compound  symmetry  case  theory  remark  net magnetic moment μ [μ_B/atom]  experiment
CuZnSn4O10  Amm2  -  DFT (PBEsol)  -  0.1  -
Fe2Co2Pd3Ni  P2/m  +0.8% biaxial strain in the (001) plane  DFT (PBE)  -  1.4  -
Ni3Fe  Pmmn  +3% shear strain between [100] and [001]  PW91  -  1.1  unstrained Ni3Fe (Cu3Au type, Pm-3m): saturation moment per atom 1.2 μB (ordered, approximate)
grattarolaite (Fe3PO7)  R3m  -  LDA+U  not the ground state  1.4  -
ErGa2  P6/mmm  -  SCAN  -  1.0  -
VSnSe4  -  sheet, -1% uniaxial strain in its plane, at right angles to a shortest lattice vector  DFT (PBEsol)  doubtful  0.1  -
Co2NiCu  Pmm2  -3.6% biaxial strain in the (001) plane, other dimensions held  DFT (PBEsol)  -  0.9  -
CdMnTe2  P-3m1  -  DFT (PBE)  -  1.2  -
AuInCr4S8  F-43m  spins ferromagnetic  DFT (PBEsol)  -  0.9  -
MnFe6Co  P4/mmm  P4/mmm order with 100% unlike pairs  revPBE  -  2.1  -
ordered VSe0.5Te0.5  C2/m  -  PW91  -  0.8  -
FeCr2Te4  Fd-3m  -  r2SCAN meta-GGA  -  0.3  -
WNi2Al  Fm-3m  on the lattice of TiNi2Al  revPBE  -  0.0  -
Ce2Al2GeSi  Imm2  -  DFT (PBE)  -  0.3  -
FePd  R-3m  -  revPBE  -  1.6  FePd (alloy, Fm-3m): saturation moment per atom 1.685 μB (magnetic induction)
Ba2FeTaO6  P4/mmm  at 12 GPa  HSE06 hybrid DFT  -  0.5  -
Fe2Co3Ni2  I4mm  -  DFT (PBE)  -  1.6  -
Ba2FeNbO6  P4/mmm  -  DFT (PBE)  -  0.4  -
EuNi3In6  Pmmn  -  PBE+U  -  0.7  -
CrPtS4  P2/m  -  DFT-LDA  -  0.4  -
WMnP2Br2  P-6m2  on the lattice of WMoP2Br2  rev-vdW-DF2  -  0.7  -
WCo7  P4/mmm  -  DFT-LDA  -  1.0  -
Co2NiCu2  R3m  -1.5% biaxial strain in the (0001) plane  DFT (PBEsol)  -  0.7  -
Fe6CoPd  Amm2  +2.25% shear strain between [100] and [010]  DFT (PBEsol)  -  2.2  -